First-principles data

Task: estimate the DFT (PBE) result for rhombohedral AlInCdO₄ in R3m ([112̄0], [0001] shear strain component = +4.5%).
Answer: computed band gap 0.90 eV

Q: What does DFT (r2SCAN) give for orthorhombic Al₂YSc₃N₆ in Pmm2?
A: The density is 4.527 g/cm³, the mean distance to the nearest neighbour is 2.143 Å, the lattice constant a is 3.110 Å, the lattice constant b is 4.556 Å, the lattice constant c is 9.364 Å and the mean distance from the Y site to its 6 nearest neighbours is 2.313 Å.

Q: What does PET-MAD-S 1.6 (machine-learned potential) give for rhombohedral PtSn₃S₈ in R3̄m?
A: The bulk modulus is 47 GPa.

Task: estimate the MACE-MPA-0+D3(BJ) (machine-learned potential) result for cubic Ag₂O in Pn3̄m (-1.6% biaxial strain parallel to (110)) (remark: without LO-TO splitting).
Answer: highest zone-center phonon 530 cm-1
Experimentally, unstrained Ag2O (Pn-3m) has a highest zone-centre phonon of 540 cm⁻¹ (powder, 300 K, far-infrared absorption).